formula; space group; functional; result; experimental value
Ir₃Si₄; No. 12; r²SCAN; volume 15.4 Å³/atom; -
Ta2W3Ge; Cmmm; r²SCAN; "density 16.73 g/cm³; mean distance to the nearest neighbour 2.743 Å; lattice constant a 4.418 Å; lattice constant b 13.30 Å; lattice constant c 3.331 Å; mean distance from the Ge site to its 14 nearest neighbours 2.937 Å"; -
ScP; No. 187; PET-OMAD-S (machine-learned potential); volume 19.1 Å³/atom; ScP (Fm-3m): volume = 18.74 Å³/atom (diffraction)
W₂MoGe₆; No. 21; vdW-DF2; volume 17.0 Å³/atom; -